Simulation summary

ilmenite-type LiNbO3 (R-3) by HSE06 hybrid DFT => calculated lowest direct band-gap energy E_dir 5.617 eV; vs experiment: LiNbO3 (R3c): smallest direct gap 4.12 eV (optical absorption)
stannite Cu2ZnSiTe4, (100)-plane biaxial strain: +1.2% by r²SCAN+D3(BJ) => calculated lowest direct band-gap energy E_dir 0.506 eV; vs experiment: unstrained Cu2ZnSiTe4 (tetragonal, I-42m): band gap 1.47 eV
K4SSe (C2/m, #12) by r²SCAN+rVV10 => calculated lowest direct band-gap energy E_dir 2.296 eV
BaSe3 (P-42_1m, #113), pressure: 1 GPa by r2SCAN meta-GGA => calculated lowest direct band-gap energy E_dir 1.414 eV; vs experiment: BaSe3 (P-421m) at ambient pressure: smallest direct gap 1.7 eV (powder, optical absorption edge)